Formula; Symmetry; System; Method; Remark; Result; lab value
Co3Ge2S2; R-3m, rhombohedral; +2.4% [0001] uniaxial strain; DFT (PBEsol); -; "N(E) within ~0.2 eV of EF 0.672 states/eV per atom; ΔE vs. the undeformed cell 4.701 meV per atom; σ (uniaxial, tension positive) 4.611 GPa"; -
TaMoS4 (tantalum molybdenum sulfide); Cm, monoclinic; +1.5% isotropic strain within the (100) plane; PBE+D3(BJ); -; "N(E) within ~0.2 eV of EF 0.433 states/eV per atom; ΔE vs. the undeformed cell 6.230 meV per atom; average in-plane normal stress (+ tensile, − compressive) 3.771 GPa"; -
AlLiPI; P63mc, hexagonal; -; DFT (PBEsol); doubtful; N(E) within ~0.2 eV of EF 0.156 states/eV per atom; -
Ta2WN3; P-6; -; DFT (PBE); -; N(E) within ~0.2 eV of EF 0.395 states/eV per atom; -
intermetallic Fe2CoPd; P4/mmm, tetragonal; -; DFT-LDA; -; "N(E) within ~0.2 eV of EF 0.860 states/eV per atom; average Fermi velocity 2.881 10⁵ m/s; spin polarization near EF -62.08 %; maximum site-projected spin moment 2.754 μ_B"; -
CsCl-type RhMg; Pm-3m, cubic; -; MS2; -; "N(E) within ~0.2 eV of EF 0.482 states/eV per atom; average Fermi velocity 7.600 10⁵ m/s"; -
intermetallic Ni4FeRu3; R-3m, rhombohedral; under an applied pressure of 7.5 GPa; RPBE; -; "N(E) within ~0.2 eV of EF 1.421 states/eV per atom; spin polarization near EF -16.40 %; maximum site-projected spin moment 2.587 μ_B"; -
intermetallic PtPb2; I4/mcm, tetragonal; -; DFT-LDA; -; N(E) within ~0.2 eV of EF 0.542 states/eV per atom; -
intermetallic NiAgIn; P63/mmc, hexagonal; keeping the NiCuIn lattice; WC; -; "N(E) within ~0.2 eV of EF 0.450 states/eV per atom; maximum site-projected spin moment 0.000 μ_B"; -
CsCl-type MnV; -; [001]–[110] shear strain: +1.8%; TPSS; doubtful; N(E) within ~0.2 eV of EF 0.316 states/eV per atom; -
intermetallic NiFe; R-3m, rhombohedral; -; rSCAN; -; "N(E) within ~0.2 eV of EF 0.911 states/eV per atom; average Fermi velocity 3.598 10⁵ m/s; spin polarization near EF -70.94 %; maximum site-projected spin moment 2.865 μ_B"; NiFe (alloy, Fm-3m): ordered moment = 2.6 μB (for Fe, neutron diffuse scattering)
Ge2ScSbTe5; R3m, rhombohedral; -; rev-vdW-DF2; doubtful; N(E) within ~0.2 eV of EF 0.149 states/eV per atom; -
WNbS2Se2; P3m1, trigonal; +2% isotropic strain within the (0001) plane; optB88-vdW; -; N(E) within ~0.2 eV of EF 0.505 states/eV per atom; -
intermetallic Hf2Pd; I4/mmm, tetragonal; -; DFT (PBE); -; N(E) within ~0.2 eV of EF 0.655 states/eV per atom; -
FePd; Pm-3m; -; DFT (PBEsol); not the ground state; "N(E) within ~0.2 eV of EF 1.454 states/eV per atom; average Fermi velocity 2.709 10⁵ m/s; spin polarization near EF -85.58 %; maximum site-projected spin moment 3.090 μ_B"; FePd (CuAuI type, P4/mmm): ordered moment = 2.85 μB (for Fe)
LaRu3Si2 (lanthanum ruthenium silicide); P6/mmm, hexagonal; -; DFT (PBEsol); -; N(E) within ~0.2 eV of EF 0.908 states/eV per atom; -
Sc6TiTe2 (scandium titanium telluride); P-62m, hexagonal; keeping the Sc6NiTe2 lattice; DFT (PBEsol); -; "N(E) within ~0.2 eV of EF 1.167 states/eV per atom; spin polarization near EF -2.97 %; maximum site-projected spin moment 0.486 μ_B"; -
TiGe; R-3m; -; DFT-LDA; -; N(E) within ~0.2 eV of EF 0.857 states/eV per atom; -
SbFeO3; R3c, rhombohedral; FM ordering; r2SCAN meta-GGA; -; "N(E) within ~0.2 eV of EF 0.366 states/eV per atom; spin polarization near EF -38.87 %; maximum site-projected spin moment 3.896 μ_B"; -
intermetallic PdPt3; P4/mmm, tetragonal; -; DFT (PBE); -; "N(E) within ~0.2 eV of EF 1.756 states/eV per atom; average Fermi velocity 3.313 10⁵ m/s"; -
SnTe; P-6m2; -; DFT-LDA; -; "N(E) within ~0.2 eV of EF 0.383 states/eV per atom; average Fermi velocity 7.870 10⁵ m/s"; -
intermetallic NbMoCo6; P-6m2, hexagonal; under an applied pressure of 2.5 GPa; DFT-LDA; -; N(E) within ~0.2 eV of EF 0.956 states/eV per atom; -
AlBSb2; R3m; -; LDA (VWN); doubtful; N(E) within ~0.2 eV of EF 0.051 states/eV per atom; -
ReSnS3Te; P3m1, trigonal; -; r2SCAN+rVV10; -; N(E) within ~0.2 eV of EF 0.472 states/eV per atom; -